DFT results

crystal	space group	theory	average volume per atom [A^3/atom]	expt.
K3CaPu2O9	P-3m1, trigonal	r²SCAN	15.4	-
CeGdCu2O2Se2	P4mm	r²SCAN	17.2	-
Bi11Co2O20	P1, triclinic	r2SCAN+U	16.0	-
Bi3ScTi3O12	Pc, monoclinic	r²SCAN	12.4	-
CaPtSn3	I4mm, tetragonal	r²SCAN	25.6	-
C11H16NO5P	P21	r2SCAN+rVV10	9.2	-
(H3O)CF3SO3	P21/c, monoclinic	r2SCAN+rVV10	10.7	volume = 11.89 Å³/atom (diffraction)
Zr5SbAs2	I4/mcm, tetragonal	r²SCAN	20.4	-
Nb4CuC2S	P-6m2, hexagonal	r²SCAN	13.8	-
Cs2AgGaCl6	Fm-3m, cubic	r2SCAN+rVV10	26.4	-
CuHfF6	C2/m, monoclinic	r2SCAN+U	15.6	-
Rb3AcPu2Te6	C2/m, monoclinic	r2SCAN+rVV10	40.1	-
Ba2NpMoO6	I4/m, tetragonal	r2SCAN+U	15.2	-
Pu3I3Cl5	Amm2, orthorhombic	r2SCAN+rVV10	37.0	-
Co2Al	P-3m1, trigonal	r²SCAN	11.5	-
Hf2PdZn2	P4/mbm	r²SCAN	17.1	-